## tetragonal CuGa₂Te₄ (I4̄2m), neutral missing copper atom, 35 atoms per supercell, pure elements as reference
PET-OMat-S (machine-learned potential) results
formation energy: 0.81 eV

## SrMgZn2 (R-3m)
MACE-MPA-0 (machine-learned potential) results
elastic constant C44: 16.09 GPa
Poisson's ratio (Hill average): 0.277
longitudinal speed of sound in a polycrystal: 3.708 km/s
transverse speed of sound in a polycrystal: 2.061 km/s
elastic Debye temperature: 230.6 K

## tetragonal LaVO₄, iron on the vanadium site, 1/6 substitution
DD-r2SCANH results
theoretical widest gap near the Fermi level: 3.315 eV
theoretical gap between filled and empty levels: 3.315 eV
net spin moment of the cell: 3 μB
largest spin moment on one atom: 2.522 μB
expt.: undoped LaVO4 (monoclinic monazite, P21/c): band gap 3.5 eV (powder)

## tetragonal SrPbBaBN₃ (I4/mmm)
HSE06 results
median energy of the optical transitions: 4.681 eV

## MgZn2Se3 (I-4m2), (100) surface, 6.1 Å film
HSE03 results
theoretical band gap: 2.85 eV

## rhombohedral NaZr₂AsTe₂ (R3̄m), neutral tellurium self-interstitial, 24 atoms per supercell, pure elements as reference
SevenNet-0 (machine-learned potential) results
formation energy: 1.49 eV

## tetragonal BeHgPb₂S₄ (P4̄2m)
r2SCAN results
density: 5.915 g/cm³
mean distance to the nearest neighbour: 2.382 Å
lattice constant a: 5.785 Å
lattice constant c: 6.310 Å
mean distance from Hg to its 4 nearest neighbours: 2.602 Å
mean distance from Pb to its 4 nearest neighbours: 2.836 Å

## trigonal Sc₂Se₃ (P3̄m1)
PET-OMAD-S+D3(BJ) (machine-learned potential) results
bulk modulus: 48 GPa

## monoclinic MgZrAu₆ (C2/m), hafnium on the zirconium site, 1/4 substitution
optPBE-vdW results
substitution energy: 0.12 eV

## SnGeTe2 (Fdd2), (100) surface, 10.8 Å film
r2SCAN results
ionization energy: 4.68 eV

## tetragonal InAl₅ (P4/mmm), (110) surface plane, 10.4 Å thick film
r2SCAN+rVV10 results
work function: 4.26 eV

## triclinic Na₂ZrGe₂O₇ (P1̄), nitrogen on the oxygen site (site 4 of 7), 1/14 substitution
GW (G0W0@r2SCAN) results
theoretical widest gap near the Fermi level: 3.470 eV
theoretical gap between filled and empty levels: 3.470 eV

## Co2Se3 (R-3c), (0001) surface, 10.3 Å film
MS-PBEl results
density of states within about 0.4 eV of the Fermi level: 0.506 states/eV per atom

## monoclinic ordered Sn₀.₃Ge₀.₆Si₀.₁ (Cm), aluminum on the tin site (site 1 of 3), 1/9 substitution
PBEsol results
density of states within about 0.4 eV of the Fermi level: 0.153 states/eV per atom

## rhombohedral Ti₃CrCN₃ (R3m)
BEEF-vdW results
density of states within about 0.4 eV of the Fermi level: 0.348 states/eV per atom
spin polarisation near the Fermi level: -9.04 %
largest spin moment on one atom: 2.267 μB

## orthorhombic K₂LiInAs₂ (Cmce)
TM results
theoretical smallest direct gap: 0.824 eV

## tetragonal Sr₃YZn₄ (P4/mmm), (110) surface plane, 7.9 Å thick film
PBEsol results
remark: doubtful
density of states within about 0.2 eV of the Fermi level: 1.022 states/eV per atom

## Ti₄FeNi, thin (110)-oriented layer, around 8 Å in thickness
HSE06 results
theoretical band gap: 0.00 eV

## tetragonal ScGeO (P4/nmm)
PBEsol results
density of states within about 0.2 eV of the Fermi level: 0.194 states/eV per atom

## monoclinic Lu₂TiO₅ (C2/c), neutral missing lutetium atom, 32 atoms per supercell, pure elements as reference
PBEsol results
remark: doubtful: the cell isn't fully relaxed
formation energy: 12.46 eV

## Cs2SnBrI3 (Immm), (100) surface, 11.5 Å film
r2SCAN+D3(BJ) results
electron affinity: 3.15 eV

## cubic VCr₂Mn (F4̄3m), (110) surface plane, 6.0 Å thick film
SevenNet-l3i5 (machine-learned potential) results
surface energy: 3.28 J/m2

## D019 Ti₃Sn
HISS results
density of states within about 0.2 eV of the Fermi level: 0.773 states/eV per atom

## Li5CuO4 (C2/m)
HSE06 results
lattice constant a: 4.604 Å
lattice constant b: 9.147 Å
lattice constant c: 4.589 Å
density: 2.886 g/cm³
mean distance to the nearest neighbour: 1.883 Å
β of the conventional cell: 105.0 °